Compound & Space group & Functional & Result & expt. \\
\hline
rhombohedral Pd4Au3 & No. 166 & GGA-PBEsol & incompressibility 190 GPa & - \\
rhombohedral CaMg3Bi3 & No. 161 & r²SCAN & formation energy per atom -0.4 eV/atom & - \\
rhombohedral In3SnO6 & No. 148 & isotropic Eliashberg theory in r2SCAN & r2SCAN-based critical temperature within the isotropic Migdal–Eliashberg formalism 0.0 K & - \\
orthorhombic LiGaO2 & No. 33 & HSE & calculated smallest valence-to-conduction band separation at the same k-point 5.09 eV; calculated band gap including spin-orbit coupling 5.09 eV; ρ 4.18 g/cm^3; decomposition energy (negative if stable) -100 meV/atom & band gap 5.6 eV (powder, optical band gap), density 4.187 g/cm³ (orthorhombic, point group mm2, single crystal) \\